Computed values

Within r2SCAN+U, InFeZnO4 (P2_1/c) is found to have a calculated least direct gap of 2.23 eV. RuAuLaO4 (Pmc2_1) was studied in r2SCAN meta-GGA, where its density equals 8.50 g/cm³, its energy above competing phases equals 45 meV/atom, its cohesive energy equals 5.48 eV/atom and its states at Fermi level equals 0.05 per eV per atom. Within r2SCAN meta-GGA, MnMg2H6 (Fm-3m) is found to have a net magnetic moment of 0.1 μB per atom. AgGeSiTe4 (C2/c) was studied in r2SCAN+rVV10, where its density equals 5.37 g/cm³, its energy above competing phases equals 16 meV/atom and its cohesive energy equals 3.21 eV/atom. Within r2SCAN meta-GGA, TiFe6Ni5O16 (P2/m) is found to have a volume of 10 Å³ per atom. Bi5Ru3 (P-1) was studied in r2SCAN+rVV10, where its formation energy equals 0.1 eV per atom. CoBiYO6 (Pna2_1) was studied in r2SCAN+U+rVV10, where its volume equals 12 Å³ per atom. Sc2Ge (Pmma) was studied in r2SCAN meta-GGA, where its formation energy equals -0.8 eV per atom. Within r2SCAN+U, Be2VP2O8 (P2_1/c) is found to have a shear modulus of 72 GPa and a Young's modulus of 177 GPa. FeK3O2 (P4_12_12) was studied in r2SCAN meta-GGA, where its volume equals 22 Å³ per atom. In the lab, FeK3O2 (P41212) shows a volume of 21.39 Å³/atom (diffraction). Mo3C2P (P-6m2) was studied in r2SCAN meta-GGA, where its net magnetic moment equals 0.0 μB per atom. Within r2SCAN meta-GGA, CaIn2O2 (Cm) is found to have a formation energy of -1.8 eV per atom. Ca2SrBaSi2 (Pmc2_1) was studied in r2SCAN meta-GGA, where its formation energy equals -0.5 eV per atom. Within r2SCAN meta-GGA, Cu2Hf (I4/mmm) (spin-restricted) is found to have a volume of 15 Å³ per atom. Mo3InF12 (P2_1/c) was studied in r2SCAN meta-GGA, where its volume equals 14 Å³ per atom. Sr4Ca2Pb2NF (I4/mmm) (start: HSE06) was studied in G0W0 from HSE06 with spin-orbit coupling, where its margin of the class by G0W0 equals 0.03 eV, its inversion energy by G0W0 (negative if inverted) equals -0.03 eV and its lasting inversion energy by G0W0 equals -0.03 eV. Within r2SCAN+rVV10, Mg2HfAs (Cmcm) is found to have a density of 6.54 g/cm³, an energy above competing phases of 253 meV/atom, a cohesive energy of 3.69 eV/atom and a states at Fermi level of 0.39 per eV per atom. CoSnF7 (P21) was studied in r2SCAN+U+rVV10, where its calculated band gap equals 1.8 eV. Within r2SCAN meta-GGA, the (11-23) CuKTe surface (P6_3/mmc) is found to have a surface energy of 0.4 J/m². PtCa2GeP4 (C2/c) was studied in r2SCAN meta-GGA, where its net magnetic moment equals 0.0 μB per atom. Within r2SCAN meta-GGA, Cu3YO3 (Pccn) is found to have a net magnetic moment of 0.0 μB per atom. Within r2SCAN meta-GGA, selenospinel Rh2CuSe4 is found to have a formation energy of -0.5 eV per atom. Ge5Si3O16 (P3_121) was studied in r2SCAN meta-GGA, where its shear modulus equals 33 GPa and its Young's modulus equals 78 GPa. grumiplucite (HgBi2S4) (C2/m) was studied in r2SCAN+rVV10, where its density equals 6.99 g/cm³, its energy above competing phases equals -12 meV/atom and its cohesive energy equals 2.97 eV/atom. Experiment gives HgBi2S4 (C2/m) a density of 7.02 g/cm³ (grumiplucite, calculated from X-ray cell). Within r2SCAN+rVV10, MnLiAs (P4/nmm) is found to have a shear modulus of 33 GPa and a Young's modulus of 79 GPa. Within r2SCAN+U, NiAgY2O5 (Pbcm) (remark: the magnetic order is undecided) is found to have a largest atomic moment of 1.75 μB, a magnetisation of 0.00 T and a lead of parallel spins over the best other order of 0.0 meV per magnetic atom. Within G0W0 from r2SCAN, olivine-type Al2BeO4 is found to have a calculated excess of the least direct gap over the band gap by G0W0, before the exciton of 0.00 eV. Within r2SCAN+U, Mo2NiO4 (Cc) is found to have a volume of 12 Å³ per atom. Within r2SCAN meta-GGA, ScAl3N4 (Pm-3m) is found to have a net magnetic moment of 0.0 μB per atom. Within r2SCAN+rVV10, AlMn3MoAs4 (Cm) is found to have a largest atomic moment of 3.51 μB, a magnetisation of 0.00 T, a size of the spin polarisation at Fermi level of 0.00 % and a lead of parallel spins over the best other order of -65 meV per magnetic atom. Fe3NaO5 (F23) was studied in r2SCAN+U, where its density equals 3.53 g/cm³ and its energy above competing phases equals 157 meV/atom. Within r2SCAN meta-GGA, BaGe2NbN5 (P2_12_12_1) is found to have a net magnetic moment of 0.0 μB per atom.